Computed values

Task: estimate the r²SCAN+U result for orthorhombic BiCrO$_{3}$.
Answer: maximum phonon wavenumber 671 cm-1

Task: estimate the r²SCAN+rVV10 result for AlBa$_{3}$P$_{3}$ [Cmce] (calculated at 300 K).
Answer: ω at 50% κ$_{ph}$ accumulation 30 cm-1 and ω at 90% κ$_{ph}$ accumulation 74 cm-1

Task: estimate the r²SCAN result for BeHg$_{3}$S$_{4}$ [I$\bar{4}$2m].
Answer: n$_{o}$ 2.834 and refractive index n$_{c}$ (E ∥ c) 2.780

Task: estimate the HSE06 with spin–orbit coupling result for electrons in Au2O(SeO3)2 [Pba2].
Answer: maximum S²σ/τ at 300 K 4.4 ×10¹⁰ W/(m K² s), maximum S²σ/τ at 600 K 13 ×10¹⁰ W/(m K² s) and maximum S²σ/τ at 900 K 20 ×10¹⁰ W/(m K² s)

Task: estimate the HSE06 with spin–orbit coupling result for electrons in Sr2GeN2 [Cmce].
Answer: peak τ-scaled power factor σS²/τ at 300 K under the constraint abs(S) ≥ 100 μV K⁻¹ 6.5 ×10¹⁰ W/(m K² s) and peak τ-scaled power factor σS²/τ at 900 K under the constraint abs(S) ≥ 100 μV K⁻¹ 22 ×10¹⁰ W/(m K² s)

Q: What does r²SCAN+U give for Ag2FeScO4 [P-3m1] (at 600 K)?
A: The 50% thermal conductivity accumulation frequency at 100 nm grain size is 122 cm-1 and the 90% thermal conductivity accumulation frequency at 100 nm grain size is 304 cm-1.

Q: What does HSE06 with spin–orbit coupling give for holes in Ca2ScNbO6 [P21/c]?
A: The 300 K Seebeck coefficient when doped to 1e+18 carriers per cubic centimeter is 733 μV/K, the 300 K Seebeck coefficient when doped to 1e+19 carriers per cubic centimeter is 536 μV/K, the 300 K Seebeck coefficient when doped to 1e+20 carriers per cubic centimeter is 344 μV/K and the 300 K Seebeck coefficient when doped to 1e+21 carriers per cubic centimeter is 182 μV/K.

Q: What does r²SCAN give for Li$_{2}$P$_{2}$S$_{6}$ [C2/m]?
A: The mean atomic volume is 21.2 A^3/atom.
When Li2P2S6 (C2/m) is measured, the volume is 20.67 Å³/atom (diffraction).

Task: estimate the r²SCAN result for As$_{4}$BeSn$_{2}$Zn [I$\bar{4}$2m] (remark: signs depend on the cell's orientation).
Answer: piezo constant e14 -0.07 C m⁻² and piezo constant e36 -0.03 C m⁻²

Task: estimate the r²SCAN result for AsCuGeS [R3m].
Answer: average self-force constant of Cu 71 N/m, average self-force constant of Ge 200 N/m, average self-force constant of As 168 N/m and average self-force constant of S 154 N/m

Task: estimate the r²SCAN result for CuGe$_{2}$Zr [P4/nmm].
Answer: zirconium phonon band centre 169 cm-1, copper phonon band centre 158 cm-1 and germanium phonon band centre 167 cm-1

Task: estimate the r²SCAN with spin–orbit coupling result for hole carriers in alpha-O$_{2}$Pt [P$\bar{3}$m1].
Answer: 300 K Seebeck coefficient when doped to 1e+18 carriers per cubic centimeter 761 μV/K, 300 K Seebeck coefficient when doped to 1e+19 carriers per cubic centimeter 562 μV/K, 300 K Seebeck coefficient when doped to 1e+20 carriers per cubic centimeter 364 μV/K and 300 K Seebeck coefficient when doped to 1e+21 carriers per cubic centimeter 167 μV/K

Task: estimate the r²SCAN result for FeSbSe [P2$_{1}$/c].
Answer: highest polar longitudinal optical phonon frequency 348 cm-1

Q: What does r²SCAN+rVV10 give for Br$_{2}$Cd [R$\bar{3}$m] (calculated at 300 K)?
A: The ω at 50% κ$_{ph}$ accumulation is 36 cm-1 and the ω at 90% κ$_{ph}$ accumulation is 83 cm-1.

Q: What does r²SCAN with spin–orbit coupling give for hole carriers in O$_{4}$Pb$_{2}$Si [P$\bar{1}$]?
A: The 300 K Seebeck coefficient when doped to 1e+18 carriers per cubic centimeter is 583 μV/K, the 300 K Seebeck coefficient when doped to 1e+19 carriers per cubic centimeter is 386 μV/K, the 300 K Seebeck coefficient when doped to 1e+20 carriers per cubic centimeter is 196 μV/K and the 300 K Seebeck coefficient when doped to 1e+21 carriers per cubic centimeter is 60 μV/K.

Task: estimate the r²SCAN+rVV10 result for zinc blende InSb.
Answer: calculated min. direct gap 0.11 eV and calculated energy gap including spin-orbit interaction 0.00 eV
In experiments on it, the band gap is 0.17 eV (ZnS type, 298 K) and the band gap is 0.17 eV (298 K, direct).